{"formula": "TiRh", "sg": "P4/mmm", "observed": "volume 14.60 Å³/atom (diffraction)", "xc": "SevenNet-0 (machine-learned potential)", "cell volume per atom [Å³/atom]": 15.1}
{"formula": "tetragonal Y2PdInSn4", "sg": "#123", "xc": "PET-OMat-S (machine-learned potential)", "cell volume per atom [Å³/atom]": 24.1}
{"formula": "orthorhombic Ti2TaNbSi2Ge2", "sg": "#25", "xc": "GGA-PBE", "cell volume per atom [Å³/atom]": 15.9}
{"formula": "tetragonal ordered MgS0.25Te0.75", "sg": "#115", "case": "+1.5% (001) biaxial strain", "xc": "PET-OMat-S (machine-learned potential)", "cell volume per atom [Å³/atom]": 31.5}
{"formula": "W2SSe3", "sg": "P3m1", "xc": "GFN1-xTB (tight binding)", "cell volume per atom [Å³/atom]": 18.3}
{"formula": "tetragonal Sr2PbTiO6", "sg": "#123", "xc": "SevenNet-0 (machine-learned potential)", "cell volume per atom [Å³/atom]": 14.0}
{"formula": "InGaN2", "sg": "P3m1", "xc": "PW91", "cell volume per atom [Å³/atom]": 14.1}
{"formula": "Ti2CuZnSi4", "sg": "P-4m2", "xc": "PET-OMAD-S (machine-learned potential)", "cell volume per atom [Å³/atom]": 13.5}
{"formula": "monoclinic Cd2ZnS3", "sg": "#5", "case": "+1% (001) biaxial strain", "xc": "GGA-PBEsol", "cell volume per atom [Å³/atom]": 22.8}
{"formula": "rhombohedral ZrTaCSi", "sg": "#160", "xc": "GGA-PBEsol", "cell volume per atom [Å³/atom]": 14.7}
{"formula": "rhombohedral BiRuO3", "sg": "#161", "xc": "MACE-MPA-0 (machine-learned potential)", "cell volume per atom [Å³/atom]": 12.8}
{"formula": "rhombohedral HgZnSn2O6", "sg": "#146", "case": "-1.2% (0001) biaxial strain", "xc": "PET-OMAD-S (machine-learned potential)", "cell volume per atom [Å³/atom]": 12.2}